Calculations on GaAl2PAs2 in I-4m2 with PET-OMAD-S (machine-learned potential) yield a ΔH_f of -0.4 eV/atom. Calculations on ordered Ta0.5Nb0.5N in Pmm2 with PET-OMat-S (machine-learned potential) yield a ΔH_f of -1.2 eV/atom. Calculations on Si2As2O in Cmc21 with WC (remark: doubtful: it includes the strain energy of another functional's geometry) yield a ΔH_f of -0.7 eV/atom. Calculations on VSb2 in I4/mcm with DFT-r2SCAN yield a ΔH_f of -0.1 eV/atom. With DFT-r2SCAN, we obtain for MgCu2S2 in I4/mmm a ΔH_f of -0.5 eV/atom. Calculations on IrCuAl2 in P-6m2 with DFT-PBEsol yield a ΔH_f of -0.4 eV/atom. Calculations on ordered Mg0.5Hg0.5Se in P3m1 with DFT-r2SCAN yield a ΔH_f of -0.8 eV/atom. With DFT-PBEsol, we obtain for Cu3Al2RhO6 in C2/m a ΔH_f of -1.7 eV/atom. Calculations on cubic ZnTe with DFT-PBEsol yield a ΔH_f of -0.4 eV/atom. As measured, ZnTe (F-43m) has a formation enthalpy of -28.1 kcal/mol (298 K). Calculations on Pb2SnS2Se in I4/mmm with DFT-PBEsol yield a ΔH_f of -0.5 eV/atom. Calculations on TaMoN2 in P-6m2 with DFT-PBE yield a ΔH_f of -0.7 eV/atom. With DFT-PBE, we obtain for Ti2Ga in P63/mmc (remark: doubtful: it includes the strain energy of another functional's geometry) a ΔH_f of -0.4 eV/atom. In experiments on it, the formation enthalpy is -117 kJ/mol (give or take 0.015, by high-temperature direct synthesis calorimetry). Calculations on YAuSn in P63mc with DFT-PBEsol yield a ΔH_f of -0.9 eV/atom. With DFT (LDA), we obtain for ordered Co2Hf0.5Zr0.5Si2 in Cmmm a ΔH_f of -0.9 eV/atom. Calculations on InAlNSb in P3m1 with DFT-r2SCAN (remark: doubtful: it includes the strain energy of another functional's geometry) yield a ΔH_f of -0.1 eV/atom. Calculations on Heusler HfCu2Al with TPSS (remark: doubtful: it includes the strain energy of another functional's geometry) yield a ΔH_f of -0.3 eV/atom. Calculations on AuInSb in P4/nmm with DFT (LDA) (remark: doubtful: it includes the strain energy of another functional's geometry) yield a ΔH_f of 0.0 eV/atom. With DFT (LDA), we obtain for CoAsS in P213 a ΔH_f of -0.7 eV/atom. Calculations on half-Heusler TiNiSn with DFT-PBEsol yield a ΔH_f of -0.6 eV/atom. Calculations on PbPtSeTe in R3m with DFT (LDA) yield a ΔH_f of -0.3 eV/atom. Calculations on defect chalcopyrite ZnAl2Se4 with rSCAN (remark: doubtful: it includes the strain energy of another functional's geometry) yield a ΔH_f of -1.0 eV/atom. Calculations on ordered Sc0.5In0.5N in P3m1 with DFT-PBEsol yield a ΔH_f of -0.9 eV/atom. With DFT-PBEsol, we obtain for CoTe in P63/mmc (remark: doubtful) a ΔH_f of -0.1 eV/atom. Measurements on CoTe (P63/mmc) find a formation enthalpy of -37.6 kJ/mol, or -0.195 eV/atom (NiAs type, 298 K). With DFT (LDA), we obtain for TiVC2 in P4/mmm a ΔH_f of -0.7 eV/atom. Calculations on MoTiC2 in P-3m1 with DFT-r2SCAN yield a ΔH_f of -0.3 eV/atom. Calculations on TiAgIn2 in P3m1 with MACE-MPA-0 (machine-learned potential) yield a ΔH_f of 0.1 eV/atom. With DFT (LDA), we obtain for AuInSn in P4/nmm (remark: doubtful: it includes the strain energy of another functional's geometry) a ΔH_f of -0.2 eV/atom. With DFT-r2SCAN, we obtain for TaNbP2 in P4/mmm a ΔH_f of -0.6 eV/atom. Calculations on SrAl2Si2 in P-3m1 with DFT-PBEsol yield a ΔH_f of -0.3 eV/atom. Calculations on CuMgPdSn in F-43m with DFT (LDA) yield a ΔH_f of -0.4 eV/atom. Calculations on HfWRuC in P-6m2 with PET-OMAD-S (machine-learned potential) yield a ΔH_f of -0.3 eV/atom. With DFT-PBEsol, we obtain for BaAlGeH in P3m1 a ΔH_f of -0.6 eV/atom.